Simulation summary

As measured, HgSe (F-43m) has a volume of 27.98 Å³/atom (diffraction). At the revTPSS level, zinc-blende HgSe shows a V/N of 29.7 Å3/atom. In the lab, FeLaO3 (Pnma) shows a volume of 12.11 Å³/atom (diffraction). According to r2SCAN+rVV10, orthorhombic FeLaO<sub>3</sub> (space group Pnma, #62) has a V/N of 12.0 Å3/atom. In the lab, SrTiO3 (Pm-3m) shows a volume of 11.91 Å³/atom (diffraction). According to GGA-PBE, cubic SrTiO3 (space group Pm-3m) has a V/N of 12.2 Å3/atom. Measurements on In2S6Zn3 (P3m1) find a volume of 22.29 Å³/atom (diffraction). At the MS2 level, In<sub>2</sub>S<sub>6</sub>Zn<sub>3</sub> (space group P3m1, #156) shows a V/N of 21.4 Å3/atom. Measurements on Na2Te (Fm-3m) find a volume of 32.60 Å³/atom (diffraction). According to PET-OMATPES (a learned potential that was trained on r2SCAN), at its own relaxed structure and not DFT's, antifluorite Na<sub>2</sub>Te has a V/N of 32.0 Å3/atom. At the revPBE level, Cu<sub>2</sub>Sc (space group I4/mmm, #139) shows a V/N of 15.7 Å3/atom. Experimentally, ZrAl3 (I4/mmm) has a volume of 17.28 Å³/atom (diffraction). According to BLYP, D023 ZrAl3 (space group I4/mmm) has a V/N of 18.1 Å3/atom. At the LAK level, Ga<sub>3</sub>Sc<sub>5</sub> (space group P6<sub>3</sub>/mcm, #193) shows a V/N of 21.5 Å3/atom.